We ran r2SCAN meta-GGA on SrW2Se6 in C2/m (remark: doubtful) and found that its reciprocal of the direction-averaged inverse hole effective mass is 0.630 m_0.
We ran OFR2 on L21 MnIr2Si and found that its volume per atom is 13.3 Å³ per atom.
We ran HSE06 hybrid DFT on FeCo2Pb in Fm-3m (remark: without LO-TO splitting) and found that its highest phonon wavenumber at q = 0 (without LO–TO splitting) is 189 cm^-1.
We ran GGA-PBEsol on ordered Hg0.2Zn0.8S0.2Se0.8 in I-4m2 and found that its Debye temperature from elastic constants is 243.9 K.
When NbMn4Mo5 in P4/mmm is calculated with r2SCAN meta-GGA (remark: doubtful), the volume per atom is 14.8 Å³ per atom.
We ran PET-MAD-S 1.6 (machine-learned potential) on Ca3MgMo4O16 in C2 (+4.5% shear strain between [001] and [010]) and found that its strain energy is -1.331 meV atom⁻¹ and its shear stress is -0.271 GPa.
We ran r2SCAN meta-GGA on ordered Zn0.375Hg0.625Se0.5Te0.5 in Cm (Cm order with 58% unlike pairs) and found that its volume per atom is 29.8 Å³ per atom.
When BaCo2Ge in P63/mmc is calculated with PBEsol+SOC, the calculated band-gap energy is 0.00 eV.
We ran rVV10 on Pt3Ni4Cu in I4/mmm and found that its total magnetic moment per atom is 0.44 μ_B/atom.
We ran PET-MAD-S 1.6 (machine-learned potential) on D022 NbPd3 (+1.2% biaxial strain in the (001) plane) and found that its volume per atom is 15.5 Å³ per atom. Experimentally, unstrained NbPd3 (I4/mmm) has a volume of 14.90 Å³/atom (diffraction).
When C14H24Pb2 in C2/m is calculated with HSE06+D3 (remark: doubtful), the reciprocal of the direction-averaged inverse hole effective mass is 3.194 m_0.
We ran r2SCAN meta-GGA on VW5Sn2 in P-4m2 and found that its volume per atom is 16.4 Å³ per atom.
We ran GGA-PBEsol on Na2ScRuO6 in P4/mmm (P4/mmm order with 67% unlike pairs) (remark: doubtful) and found that its ΔE vs. Fm-3m order is 66.66 meV atom⁻¹.
We ran MS-B86bl on ordered LiTaSe1.5S0.5 in P3m1 and found that its calculated minimum direct band gap is 1.204 eV.
When BaCuTeF in P4/nmm (on the lattice of BaCuSeF) is calculated with GGA-PBEsol, the average distance from each atom to its closest neighbor is 2.561 angstrom and the mean distance d_avg of the 4 nearest atoms from the Te site is 2.573 angstrom.
When TiTa2Fe3 in P4/mmm is calculated with GGA-PBEsol (remark: without LO-TO splitting), the highest phonon wavenumber at q = 0 (without LO–TO splitting) is 284 cm^-1.
We ran DFT-LDA on CrNi3 in Pmmm and found that its mean density of states in a window of roughly ±0.2 eV centred on E_F is 1.258 states/eV per atom, its mean Fermi speed is 2.543 10⁵ m/s and its highest spin magnetic moment among all atomic sites is 0.002 Bohr magnetons.
We ran r2SCAN meta-GGA on NbSTe in F-43m and found that its volume per atom is 25.1 Å³ per atom.
We ran GGA-PBEsol on VFe5 in Cmmm (remark: doubtful) and found that its total magnetic moment per atom is 1.53 μ_B/atom.
We ran r²SCAN+D3(BJ)+SOC on CI3F in Pnma (remark: doubtful) and found that its electron band mass is 1.96 m_0.
When NbIrCu4 in F-43m is calculated with PET-OMat-S (machine-learned potential), the heat of formation is -0.11 eV/atom.
When Cs2PdCdBr6 in I4/mmm is calculated with GGA-PBEsol, the Debye temperature from elastic constants is 139.1 K.
When Mn2AlB2 MAB phase in Cmmm is calculated with LDA (VWN), the mean density of states in a window of roughly ±0.2 eV centred on E_F is 0.615 states/eV per atom, the spin polarization near the Fermi level is 13.22 % and the highest spin magnetic moment among all atomic sites is 0.286 Bohr magnetons. When it is measured, the ordered moment is 0.71 μB (for Mn, at 1.6 K, by neutron diffraction).
We ran DD-RSH-CAM on wurtsalt ZnZrN2 in P3m1 and found that its calculated band-gap energy is 3.46 eV.
When neon (Ne) in Im-3m is calculated with rVV10 (remark: doubtful: two programs disagree under rVV10), the reciprocal of the direction-averaged inverse hole effective mass is 5.090 m_0.
We ran HSE06 hybrid DFT on Mg2GdLi in I4/mmm and found that its calculated band-gap energy is 0.00 eV.
We ran PET-OMat-S (machine-learned potential) on Ti2NbSb in Ama2 (-1.5% biaxial strain in the (001) plane) and found that its strain energy is 3.808 meV atom⁻¹ and its mean in-plane stress (negative in compression) is -2.321 GPa.
We ran r2SCAN meta-GGA on Ta8Nb3 in C2/m (at 4.5 GPa) and found that its volume per atom is 17.7 Å³ per atom.
When Ti5NbCo6 in Immm is calculated with SevenNet-l3i5 (machine-learned potential) (remark: doubtful: it relaxed to a cell whose proportions differ from the given one's by over 8%), the volume per atom is 13.4 Å³ per atom.
We ran PET-OMat-S (machine-learned potential) on Ba5SnS6 in C2/m and found that its volume per atom is 32.3 Å³ per atom.
We ran SevenNet-l3i5 (machine-learned potential) on ZrV2NiSi2 in R-3m (remark: doubtful: it relaxed to a cell whose proportions differ from the given one's by over 8%) and found that its heat of formation is -0.12 eV/atom.
When BaSrAgAs in F-43m is calculated with DFT-LDA, the volume per atom is 27.9 Å³ per atom.